Calculated properties

Crystal & Space group & System & experiment & Theory & Remark & Result \\
\hline
MgZn3O4 & Pmm2 & at 20 GPa & - & PBEsol & - & maximum distance from Mg to its first-shell neighbors 1.891 angstrom; volumetric change -10.67 % \\
rocksalt CrN & - & - & - & PBEsol & not the ground state & magnetization M 1.17 μB per atom \\
Cs₂Cu₂Br₃Cl₃ & Fmm2, #42 & at the lattice parameters of Cs₂Au₂Br₃Cl₃ & - & HSE06 & - & calculated E_gap 0.80 eV \\
Ta₅NbV₂C₈ & P2/m, #10 & +0.5% [100] uniaxial strain & - & r2SCAN & - & volume 10.7 Å³/atom \\
B₄NPAs₂ & R3m, #160 & - & - & MACE-MPA-0 (machine-learned potential) & without LO-TO splitting & highest-frequency Γ mode without LO–TO splitting 824 1/cm \\
TiMo3N4 & P2/m & -0.8% biaxial strain in the (001) plane & - & r2SCAN & - & volume 9.8 Å³/atom \\
WCo₂ & Fd3̄m, #227 & - & - & LDA & - & magnetization M 0.00 μB per atom \\
ZnLi & Pm-3m & - & ZnLi (Fd-3m): volume = 15.14 Å³/atom (diffraction) & r2SCAN & - & volume 14.3 Å³/atom \\
In₄GaAlP₆ & Cm, #8 & uniaxial [100] strain of +3%, laterally clamped & - & PBEsol & - & direction-averaged hole mass mh (harmonic mean) 0.150 m_0; strain energy 6.679 meV per atom; uniaxial stress (+ tensile, − compressive) 3.170 GPa \\
CrPS₄ & C2/m, #12 & FM state & - & r2SCAN & doubtful: it includes the strain energy of another functional's geometry & heat of formation -0.62 eV per atom \\
CaLa2Ti & P-3m1 & - & - & PBE & - & density 4.671 g/cm³; ⟨dNN⟩ 3.320 angstrom; a-axis length 3.559 angstrom; lattice parameter c 11.86 angstrom; mean Ti-site bond distance (CN = 12) 3.400 angstrom \\
SnSi3CGe3 & Cm & +1.5% biaxial strain in the (001) plane & - & LAK & - & calculated E_gap 0.45 eV \\
Mo₂S₃Se & Pmm2, #25 & - & - & GFN1-xTB (tight binding) & doubtful: it relaxed to a cell whose proportions differ from the given one's by over 8% & direction-averaged hole mass mh (harmonic mean) 1.357 m_0 \\
hcp Pd & - & under biaxial strain of -2% in the (101̄0) plane & unstrained Pd (Fm-3m): volume = 14.75 Å³/atom (diffraction) & GFN1-xTB (tight binding) & - & volume 15.8 Å³/atom \\
Y2Sc2AlIn3N8 & P2 & +1.5% uniaxial strain along [001] & - & B3LYP & - & calculated minimum direct band gap 2.471 eV \\
Y₂ScInN₄ & R3m, #160 & under biaxial strain of +1% in the (112̄0) plane & - & PBE & - & strain perpendicular to the (112̄0) plane -0.551 % \\
In2Te3 & - & sheet & - & HSE06 & doubtful: this k-mesh is coarse for a metal & vacuum work function 5.71 eV \\
HfZrO₄ & C2/m, #12 & - & - & PBE & without LO-TO splitting & highest-frequency Γ mode without LO–TO splitting 748 1/cm \\
SnO & Pmn2₁, #31 & - & SnO (P4/nmm): volume = 17.46 Å³/atom (diffraction) & PBE+D3(BJ) & - & volume 18.5 Å³/atom \\
WSnO4 & Pnna & -2.4% biaxial strain in the (010) plane & - & PBEsol & - & direction-averaged hole mass mh (harmonic mean) 0.857 m_0; strain energy 10.13 meV per atom; mean in-plane normal stress in the tension-positive convention -4.945 GPa \\
MnFeCo₃Ni₃ & R3̄m, #166 & under biaxial strain of +0.75% in the (0001) plane & - & MACE-MPA-0 (machine-learned potential) & - & volume 11.4 Å³/atom \\
ZrTi₂TaVN₅ & Imm2, #44 & -4.5% [001] uniaxial strain & - & r2SCAN & - & calculated E_gap 0.00 eV \\
PbZnSe₂ & R3̄m, #166 & biaxially strained by -3.6% in the (0001) plane, cell otherwise fixed & - & PBEsol & doubtful & density of states within about 0.2 eV of the Fermi energy 0.082 states/eV per atom \\
TaNbO4 & P-421m & +1.5% shear strain between [001] and [100] & - & PBEsol & - & density of states within about 0.4 eV of the Fermi energy 0.457 states/eV per atom \\
Zn₂InVAs₄ & I4̄, #82 & - & - & PBEsol & - & calculated E_gap 0.00 eV \\
Mo₄GaSe₈ & F4̄3m, #216 & under biaxial strain of -1.2% in the (110) plane & - & PBEsol & doubtful & density of states within about 0.4 eV of the Fermi energy 0.354 states/eV per atom; spin polarization near the Fermi level -20.22 % \\
CdZnSe₂ & Cm, #8 & - & - & PBEsol & - & electron effective mass m* 0.07 m_0 \\
CaMgCrO₄ & Fmm2, #42 & - & - & PBEsol & not the ground state & calculated E_gap 0.00 eV \\
InAg₃O₂ & R3̄m, #166 & P = 7.5 GPa & - & PBE & - & density of states within about 0.2 eV of the Fermi energy 0.186 states/eV per atom \\
ZrSi₂N₄ & R3m, #160 & under biaxial strain of +3.6% in the (0001) plane & - & GFN1-xTB (tight binding) & - & strain energy 22.77 meV per atom; mean in-plane normal stress in the tension-positive convention 9.721 GPa \\
B2 MgAg & Pm-3m & +1.5% biaxial strain in the (111) plane & unstrained MgAg (beta', Pm-3m): density = 6.013 g/cm³ (single crystal, 350 K); unstrained MgAg (CsCl type (B2), Pm-3m): a = 3.305 Å & PBEsol & - & a-axis length 3.310 angstrom; density 6.052 g/cm³; ⟨dNN⟩ 2.828 angstrom; minimum first-shell distance around Mg 2.828 angstrom; maximum distance from Mg to its first-shell neighbors 2.879 angstrom; strain perpendicular to the (111) plane -0.518 % \\
BePbAs₂ & R3m, #160 & - & - & r2SCAN+rVV10 & - & DOS at the Fermi level 0.085 states/eV per atom \\